Calculated properties

According to r2SCAN, tetragonal chromium rhenium oxide Cr2ReO6 in P4_2/mnm, No. 136 (remark: the magnetic order is undecided) has a maximum magnetic moment on an individual atom of 2.36 μB, a μ_0M_s of 0.00 T and a ferromagnetic stabilization energy relative to the lowest competing magnetic order of -1 meV per magnetic atom. In experiments on it, the ordered moment is 1.63 μB (for Cr, 2 K, neutron powder diffraction).
According to r2SCAN, monoclinic chromium niobium nitride CrNb11N6 in Cm, No. 8 (remark: the magnetic order is undecided) has a maximum magnetic moment on an individual atom of 2.09 μB, a μ_0M_s of 0.00 T, a magnitude of the spin polarization at the Fermi level of 0.00 % and a ferromagnetic stabilization energy relative to the lowest competing magnetic order of -2 meV per magnetic atom.
At the HSE06 level, monoclinic bismuth osmium oxide BiOsO4 in P2_1/c, No. 14 shows a maximum magnetic moment on an individual atom of 1.09 μB and a μ_0M_s of 0.00 T.
According to r2SCAN, monoclinic Co3NiSn2 intermetallic in P2_1/m, No. 11 has a maximum magnetic moment on an individual atom of 1.71 μB, a μ_0M_s of 0.00 T, a magnitude of the spin polarization at the Fermi level of 0.00 % and a ferromagnetic stabilization energy relative to the lowest competing magnetic order of -12 meV per magnetic atom.
According to r2SCAN, tetragonal ytterbium molybdenum nitride Yb2MoN4 in I4/mmm, No. 139 has a maximum magnetic moment on an individual atom of 0.67 μB, a μ_0M_s of 0.00 T, a magnitude of the spin polarization at the Fermi level of 0.00 % and a ferromagnetic stabilization energy relative to the lowest competing magnetic order of -22 meV per magnetic atom.
According to r2SCAN, FeRuPd2Al4 in P4/mmm has a maximum magnetic moment on an individual atom of 1.73 μB, a μ_0M_s of 0.00 T, a magnitude of the spin polarization at the Fermi level of 0.00 % and a ferromagnetic stabilization energy relative to the lowest competing magnetic order of -55 meV per magnetic atom.
According to r2SCAN+U+rVV10, monoclinic palladium titanium oxide PdTiO2 in Pm, No. 6 (remark: the magnetic order is undecided) has a maximum magnetic moment on an individual atom of 0.44 μB, a μ_0M_s of 0.08 T, a magnitude of the spin polarization at the Fermi level of 41 % and a ferromagnetic stabilization energy relative to the lowest competing magnetic order of 0.0 meV per magnetic atom.
At the r2SCAN level, tetragonal manganese gallium phosphide Mn2Ga6P in P-42_1m, No. 113 (remark: the magnetic order is undecided) shows a maximum magnetic moment on an individual atom of 3.29 μB, a μ_0M_s of 0.00 T and a magnitude of the spin polarization at the Fermi level of 0.00 %.
According to r2SCAN, trigonal scandium silicide Sc6Si in P-3m1, No. 164 (remark: the magnetic order is undecided) has a maximum magnetic moment on an individual atom of 0.42 μB, a μ_0M_s of 0.07 T, a magnitude of the spin polarization at the Fermi level of 3 % and a ferromagnetic stabilization energy relative to the lowest competing magnetic order of 0.0 meV per magnetic atom.
At the r2SCAN+U level, trigonal hafnium vanadium oxide HfV4O6 in P-31m, No. 162 shows a maximum magnetic moment on an individual atom of 2.18 μB, a μ_0M_s of 0.00 T and a ferromagnetic stabilization energy relative to the lowest competing magnetic order of -477 meV per magnetic atom.
According to r2SCAN+U, MgNi2GeO5 in C2/m has a maximum magnetic moment on an individual atom of 1.70 μB, a μ_0M_s of 0.00 T and a ferromagnetic stabilization energy relative to the lowest competing magnetic order of -51.7 meV per magnetic atom.
At the r2SCAN level, orthorhombic YCo10Al2 intermetallic in Immm, No. 71 shows a maximum magnetic moment on an individual atom of 1.97 μB, a μ_0M_s of 1.18 T, a magnitude of the spin polarization at the Fermi level of 50 % and a ferromagnetic stabilization energy relative to the lowest competing magnetic order of 85 meV per magnetic atom.
At the r2SCAN+U level, cubic double perovskite Sr2NiIrO6 shows a maximum magnetic moment on an individual atom of 1.73 μB, a μ_0M_s of 0.00 T and a ferromagnetic stabilization energy relative to the lowest competing magnetic order of -6 meV per magnetic atom.
According to r2SCAN, Li2MnScCrO5 in Cc has a maximum magnetic moment on an individual atom of 3.72 μB, a μ_0M_s of 0.35 T and a ferromagnetic stabilization energy relative to the lowest competing magnetic order of -173 meV per magnetic atom.
At the r2SCAN+U level, CuNiO2 in I41/amd shows a maximum magnetic moment on an individual atom of 1.65 μB, a μ_0M_s of 0.00 T and a ferromagnetic stabilization energy relative to the lowest competing magnetic order of -107 meV per magnetic atom.
At the r2SCAN+U level, Y2AgNiO5 in P3 (remark: the magnetic order is undecided) shows a maximum magnetic moment on an individual atom of 1.59 μB and a magnitude of the spin polarization at the Fermi level of 97 %.